When AgBaSb (space group P63/mmc, #194) is calculated with DFT-PBEsol, the elastic constant C44 is 26.92 GPa, the Poisson's ratio (Hill average) is 0.240, the longitudinal speed of sound in a polycrystal is 3.538 km/s, the transverse speed of sound in a polycrystal is 2.069 km/s and the elastic Debye temperature is 219.0 K.

We ran PET-OMat-S (machine-learned potential) on Ni2Ta3 (space group I4/mmm, #139) and found that its elastic constant C44 is 82.73 GPa and its Poisson's ratio (Hill average) is 0.398.

When AgMgAs (space group P4/nmm, #129) is calculated with PET-OMAD-S (machine-learned potential), the elastic constant C44 is 23.12 GPa, the highest zone-centre vibration of the computed cell is 239.4 cm⁻¹, the Poisson's ratio (Hill average) is 0.334, the longitudinal speed of sound in a polycrystal is 4.224 km/s, the transverse speed of sound in a polycrystal is 2.108 km/s and the elastic Debye temperature is 265.7 K.

When Sc2Cu4Al3Ga3 (space group P6/mmm) (1 + 1 superlattice) is calculated with PET-OMAD-S (machine-learned potential), the elastic constant C44 is 59.01 GPa, the Poisson's ratio (Hill average) is 0.245, the longitudinal speed of sound in a polycrystal is 5.639 km/s, the transverse speed of sound in a polycrystal is 3.278 km/s and the elastic Debye temperature is 435.9 K.

When BiYO3 (space group P-3m1, #164) (periodic 2/2 multilayer) is calculated with DFT-HSE06, the elastic constant C44 is 53.12 GPa, the Poisson's ratio (Hill average) is 0.383, the longitudinal speed of sound in a polycrystal is 4.869 km/s, the transverse speed of sound in a polycrystal is 2.122 km/s and the elastic Debye temperature is 293.6 K.

We ran PET-OMAD-S (machine-learned potential) on ordered Cs1.5Rb0.5KAs (space group P3m1, #156) and found that its elastic constant C44 is 6.17 GPa, its highest zone-centre vibration of the computed cell is 126.2 cm⁻¹, its Poisson's ratio (Hill average) is 0.256, its longitudinal speed of sound in a polycrystal is 2.426 km/s, its transverse speed of sound in a polycrystal is 1.388 km/s and its elastic Debye temperature is 132.6 K.

We ran PET-OMat-S (machine-learned potential) on Cd2Au2ScY (space group P4/mmm, #123) (periodic 1/1 multilayer) and found that its elastic constant C44 is 28.85 GPa, its highest zone-centre vibration of the computed cell is 179.4 cm⁻¹ and its Poisson's ratio (Hill average) is 0.351.

When B8 BaO is calculated with DFT-HSE06, the elastic constant C44 is 21.88 GPa, the Poisson's ratio (Hill average) is 0.324, the longitudinal speed of sound in a polycrystal is 4.261 km/s, the transverse speed of sound in a polycrystal is 2.175 km/s and the elastic Debye temperature is 265.4 K. Experiment gives BaO (Fm-3m) a Poisson's ratio of 0.297 (isotropic average of measured elastic constants). Experiment gives BaO (rock salt, Fm-3m) a longitudinal speed of sound of 4.489 km/s (280 K, adiabatic, Hill average of single-crystal constants, ultrasonic pulse), a transverse speed of sound of 2.476 km/s (296 K, adiabatic, Hill average of single-crystal constants, ultrasonic pulse) and a Debye temperature of 290.9 K (298 K, from elastic constants, Hill average of single-crystal elastic constants, ultrasonic pulse).

When Pt2IrMn (space group P4/mmm, #123) is calculated with PET-OMat-S (machine-learned potential) (remark: not the ground state), the elastic constant C44 is 144.9 GPa, the Poisson's ratio (Hill average) is 0.259, the longitudinal speed of sound in a polycrystal is 4.455 km/s, the transverse speed of sound in a polycrystal is 2.540 km/s and the elastic Debye temperature is 342.7 K.

When Ta4MoWFe2 (space group P4/mmm) (1 + 1 superlattice) is calculated with MACE-MPA-0 (machine-learned potential), the elastic constant C44 is 75.24 GPa, the Poisson's ratio (Hill average) is 0.338, the longitudinal speed of sound in a polycrystal is 5.265 km/s, the transverse speed of sound in a polycrystal is 2.603 km/s and the elastic Debye temperature is 346.8 K.

When ZnY3Mg2 (space group P-3m1, #164) is calculated with SevenNet-l3i5 (machine-learned potential), the elastic constant C44 is 16.74 GPa, the highest zone-centre vibration of the computed cell is 197.4 cm⁻¹, the Poisson's ratio (Hill average) is 0.319, the longitudinal speed of sound in a polycrystal is 4.147 km/s, the transverse speed of sound in a polycrystal is 2.139 km/s and the elastic Debye temperature is 241.6 K.

When ZnAu2Ni (space group P4/mmm, #123) is calculated with PET-OMat-S (machine-learned potential), the elastic constant C44 is 61.27 GPa, the Poisson's ratio (Hill average) is 0.370, the longitudinal speed of sound in a polycrystal is 3.692 km/s, the transverse speed of sound in a polycrystal is 1.675 km/s and the elastic Debye temperature is 227.6 K.

We ran PET-OMat-S (machine-learned potential) on Au2KAs (space group I-42d, #122) and found that its elastic constant C44 is 3.46 GPa, its highest zone-centre vibration of the computed cell is 282.3 cm⁻¹, its Poisson's ratio (Hill average) is 0.423, its longitudinal speed of sound in a polycrystal is 2.158 km/s, its transverse speed of sound in a polycrystal is 0.788 km/s and its elastic Debye temperature is 82.21 K.

We ran DFT-PBEsol on BiAgSr (space group P63mc, #186) and found that its elastic constant C44 is 30.38 GPa, its Poisson's ratio (Hill average) is 0.251, its longitudinal speed of sound in a polycrystal is 2.986 km/s, its transverse speed of sound in a polycrystal is 1.722 km/s and its elastic Debye temperature is 186.9 K.